DFT results

t-tellurium by vdW-DF3-opt2 => volume 33.1 Å³/atom [experiment: volume = 33.77 Å³/atom (diffraction)]
NbCo3 (P6_3mc) by PBE+D3 => volume 12.0 Å³/atom
L12 Mn3Ir (Pm-3m) by r²SCAN+rVV10 => volume 13.7 Å³/atom
YCu2 (Imma) by LAK => volume 18.7 Å³/atom [experiment: volume = 18.07 Å³/atom (diffraction)]
rock-salt titanium(IV) carbide (Fm-3m) by PBEsol, at 300 K with vibrations, on the crystal relaxed again in that => volume 10.0 Å³/atom [experiment: volume = 10.13 Å³/atom (diffraction)]
BaHo2ZnO5 (Pnma) by r²SCAN+D3 => volume 13.5 Å³/atom [experiment: volume = 13.85 Å³/atom (diffraction)]
AlB2-type scandium diboride by vdW-DF-cx => volume 9.9 Å³/atom [experiment: volume = 10.08 Å³/atom (diffraction)]
FeB-type titanium monosilicide (Pnma) by RPBE => volume 15.2 Å³/atom
GdAg2 (I4/mmm) by PBE0 => volume 22.2 Å³/atom [experiment: volume = 21.84 Å³/atom (diffraction)]
L21 Ni2HfGa by DFT (PBE) => volume 14.1 Å³/atom [experiment: volume = 13.81 Å³/atom (diffraction)]
AlH3 (R-3c) by revPBE+D3 => volume 7.7 Å³/atom [experiment: AlH3 (Pnnm): volume = 9.52 Å³/atom (293 K, diffraction)]
molybdenum(III) bromide (Pmmn) by vdW-DF-cx => volume 28.2 Å³/atom [experiment: volume = 28.70 Å³/atom (298 K, diffraction)]
FeGe(OH)6 (P1) by RPBE => volume 8.3 Å³/atom
ferberite (ferrous tungstate) (P2/c) by AM05 => volume 10.8 Å³/atom [experiment: volume = 11.66 Å³/atom (diffraction)]
wurtzite gallium mononitride by DFT (PBEsol) => volume 11.4 Å³/atom [experiment: volume = 11.52 Å³/atom (diffraction)]
cerium(III) vanadate (I4_1/amd) by r²SCAN+D4 => volume 14.6 Å³/atom [experiment: volume = 14.62 Å³/atom (diffraction)]
orthorhombic silicon monophosphide by DFT (PBE) => volume 23.7 Å³/atom [experiment: volume = 20.64 Å³/atom (293 K, diffraction)]
CaCl2-type CaBr2 (Pnnm) by AM05 => volume 33.2 Å³/atom [experiment: volume = 32.74 Å³/atom (diffraction)]
α-pentatantalum trisilicide by PET-MAD (a learned potential that was trained on r²SCAN), at its own relaxed structure and not DFT's => volume 15.8 Å³/atom [experiment: volume = 15.44 Å³/atom (diffraction)]
orthorhombic bixbyite manganic oxide by DFT (PBEsol) => volume 10.3 Å³/atom [experiment: volume = 10.43 Å³/atom (diffraction)]
chalcopyrite LiGaTe2 (I-42d) by DFT (PBEsol) => volume 29.3 Å³/atom
CsCl-type rhodium aluminide by B3LYP => volume 13.5 Å³/atom
cubic GaV4S8 by rVV10 => volume 17.7 Å³/atom [experiment: volume = 17.34 Å³/atom (diffraction)]
Cu (Fm-3m) by revPBE => volume 12.3 Å³/atom [experiment: volume = 11.81 Å³/atom (diffraction)]
rhombohedral arsenic by B3LYP (remark: it relaxed far from the starting structure) => volume 48.9 Å³/atom [experiment: volume = 21.30 Å³/atom (4 K, diffraction)]
SrMn2As2 (P-3m1) by HSEsol => volume 23.1 Å³/atom
LuNiSi3 (Cmmm) by HSE06+D3 => volume 15.0 Å³/atom
LiGaSe2 (Pna21) by LAK => volume 24.3 Å³/atom [experiment: volume = 22.98 Å³/atom (diffraction)]
strontium magnesium tetrafluoride (P2_1) by HSE06 hybrid DFT => volume 13.4 Å³/atom [experiment: volume = 13.31 Å³/atom (298 K, diffraction)]
Cs2Sb (Pnma) by r2SCAN meta-GGA => volume 49.9 Å³/atom [experiment: volume = 46.27 Å³/atom (diffraction)]
half-Heusler HfPdSn (F-43m) by revPBE => volume 21.8 Å³/atom [experiment: volume = 20.83 Å³/atom (diffraction)]
monoclinic samarium sesquioxide by SCAN => volume 14.8 Å³/atom [experiment: volume = 14.97 Å³/atom (diffraction)]